Computed values

Ca₂Pt₂In in Immm, no. 71 | DFT-r2SCAN | DOS near EF (about ±0.2 eV): 0.429 states/eV per atom | GH: 34.27 GPa | Hill Young's modulus EH: 90.36 GPa | Poisson's ratio νH in the Hill approximation: 0.318 | polycrystalline longitudinal sound velocity: 3.862 km s⁻¹ | polycrystalline transverse sound velocity: 1.994 km s⁻¹
La₄CoAg₂ in C2/m, no. 12, at 4 GPa | DFT-r2SCAN | DOS near EF (about ±0.2 eV): 0.882 states/eV per atom
NbPd2 in Immm, at 3 GPa | DFT-r2SCAN | DOS near EF (about ±0.2 eV): 0.582 states/eV per atom | Fermi-surface average of vF: 5.799 10⁵ m/s
MnIr₂Al in P4/mmm, no. 123 | DFT-r2SCAN | DOS near EF (about ±0.2 eV): 0.449 states/eV per atom | Fermi-surface average of vF: 3.107 10⁵ m/s | near-EF spin polarization: 92.91 % | max. atomic spin moment ms: 3.682 μ_B
Mn₂Co₅Pt in P4mm, no. 99 | DFT-r2SCAN (remark: doubtful: it relaxed to a cell whose proportions differ from the given one's by over 8%) | DOS near EF (about ±0.2 eV): 0.751 states/eV per atom | near-EF spin polarization: -62.80 % | max. atomic spin moment ms: 3.746 μ_B
NbRu₂Ni in P4/mmm, no. 123, under biaxial strain of -3.6% in the (100) plane | DFT-r2SCAN | DOS near EF (about ±0.2 eV): 0.786 states/eV per atom | Fermi-surface average of vF: 4.464 10⁵ m/s | total energy per atom referenced to zero strain: 52.61 meV per atom | average in-plane stress (σxx + σyy)/2 (tensile > 0): -17.65 GPa
Sc2Au2Cd3 in C2/m | DFT-PBEsol (remark: doubtful: it relaxed to a cell whose proportions differ from the given one's by over 8%) | DOS near EF (about ±0.2 eV): 0.445 states/eV per atom
BaCa₂Cu₂Si₂ in R-3m, no. 166, at the lattice parameters of BaCa₂Cu₂Ga₂ | DFT-PBEsol | DOS near EF (about ±0.2 eV): 0.514 states/eV per atom
tantalum(IV) sulfide in R-3m, no. 166, -1% uniaxial deformation along [0001] | MS-PBEl | DOS near EF (about ±0.2 eV): 0.503 states/eV per atom
Ti₂Al₅ in R-3m, no. 166 | TASK | DOS near EF (about ±0.2 eV): 0.515 states/eV per atom
NbCrP in P-62m | DFT (LDA) | DOS near EF (about ±0.2 eV): 0.882 states/eV per atom | max. atomic spin moment ms: 0.000 μ_B
Mo2TaV3C4 in P-3m1 | DFT-HSE06 | DOS near EF (about ±0.2 eV): 0.393 states/eV per atom
HfCoNiSi₃ in R3m, no. 160, under biaxial strain of +1% in the (0001) plane | DFT-r2SCAN | DOS near EF (about ±0.2 eV): 0.324 states/eV per atom | total energy per atom referenced to zero strain: 2.453 meV per atom | average in-plane stress (σxx + σyy)/2 (tensile > 0): 2.768 GPa
Y₂NiAl₄Ge₂ in I4/mmm, no. 139 | DFT-PBEsol | DOS near EF (about ±0.2 eV): 0.347 states/eV per atom
Ca₂MgNi₄Al₃ in P-4m2, no. 115, -0.8% uniaxial deformation along [001] | vdW-DF2 (remark: doubtful) | DOS near EF (about ±0.2 eV): 0.561 states/eV per atom
Ru₃Pt₂NiAl₂ in P4/mmm, no. 123, +1.8% shear deformation between [001] and [110] | DFT-PBEsol | DOS near EF (about ±0.2 eV): 0.926 states/eV per atom | total energy per atom referenced to zero strain: 2.336 meV per atom | shearing stress (τ): 3.128 GPa
Sr₂Au₃Ag₄ in Fmmm, no. 69 | HISS | DOS near EF (about ±0.2 eV): 0.291 states/eV per atom
KPrS₂ in R-3m, no. 166, +1.6% (0001) biaxial strain, out-of-plane dimension fixed | DFT-PBEsol (remark: doubtful: the cells may be in different spin or electronic states, so their differences needn't come from the stated change) | DOS near EF (about ±0.2 eV): 2.137 states/eV per atom | Fermi-surface average of vF: 0.406 10⁵ m/s | total energy per atom referenced to zero strain: 4.431 meV per atom | average in-plane stress (σxx + σyy)/2 (tensile > 0): 1.686 GPa
triiron tetraselenide in C2/m, no. 12, -2% uniaxial deformation along [100] | LAK | DOS near EF (about ±0.2 eV): 0.448 states/eV per atom | near-EF spin polarization: -10.85 % | max. atomic spin moment ms: 2.246 μ_B [observed: unstrained Fe3Se4 (monoclinic Cr3S4 type, C2/m): ordered moment 2.89 μB (powder, for Fe, 4.2 K, neutron diffraction)]
VAu₂ in P6/mmm, no. 191, at the lattice parameters of NbAu₂ | DFT-PBEsol (remark: doubtful: a missing or small moment may come from starting with too little spin, or none) | DOS near EF (about ±0.2 eV): 0.774 states/eV per atom | Fermi-surface average of vF: 2.832 10⁵ m/s | GH: 36.78 GPa | Hill Young's modulus EH: 101.6 GPa | elastic tensor component C11: 221.7 GPa | elastic tensor component C12: 167.4 GPa
La₂ErAg in I4/mmm, no. 139 | DFT-PBEsol | DOS near EF (about ±0.2 eV): 2.635 states/eV per atom | near-EF spin polarization: -53.62 % | max. atomic spin moment ms: 2.465 μ_B
V₂Mn₃CoPb₂ in R3m, no. 160 | DFT-r2SCAN (remark: doubtful: the average over energy may be far from the value at the Fermi level itself, and can even change the other way) | DOS near EF (about ±0.2 eV): 0.494 states/eV per atom
La₂Sc₄As₂S in Cm, no. 8 | DFT-PBEsol | DOS near EF (about ±0.2 eV): 0.970 states/eV per atom
NbW₅Mo in Fmm2, no. 42, under biaxial strain of +2% in the (010) plane | DFT-PBEsol | DOS near EF (about ±0.2 eV): 0.456 states/eV per atom | total energy per atom referenced to zero strain: 19.27 meV per atom | average in-plane stress (σxx + σyy)/2 (tensile > 0): 9.217 GPa
Cd₂PtSn in Cmc2₁, no. 36 | optB88-vdW | DOS near EF (about ±0.2 eV): 0.352 states/eV per atom
Hf4MoWPb2 in P4/mmm, +3% biaxial strain in the (100) plane | LAK | DOS near EF (about ±0.2 eV): 0.433 states/eV per atom
Mo₂WGe₂ in P4/mbm, no. 127, at the lattice parameters of Ti₂WGe₂ | r2SCAN+SOC | DOS near EF (about ±0.2 eV): 0.734 states/eV per atom
HfSnS₄ in C2/m, no. 12 | rev-vdW-DF2 | DOS near EF (about ±0.2 eV): 0.095 states/eV per atom
B1 scandium monoselenide | WC | DOS near EF (about ±0.2 eV): 0.599 states/eV per atom | Fermi-surface average of vF: 6.627 10⁵ m/s
Sc₃Cu₂Li in P4/mmm, no. 123 | DFT-HSE06 | DOS near EF (about ±0.2 eV): 0.651 states/eV per atom | GH: 33.00 GPa | Hill Young's modulus EH: 82.06 GPa | elastic tensor component C11: 112.0 GPa | elastic tensor component C12: 38.79 GPa | elastic tensor component C13: 36.55 GPa
Ta₃Ti₂W₃ in Immm, no. 71, -1.6% uniaxial deformation along [001] | OFR2 | DOS near EF (about ±0.2 eV): 1.082 states/eV per atom
RuPtNi₃Al₅ in P4mm, no. 99 | SCAN | DOS near EF (about ±0.2 eV): 0.406 states/eV per atom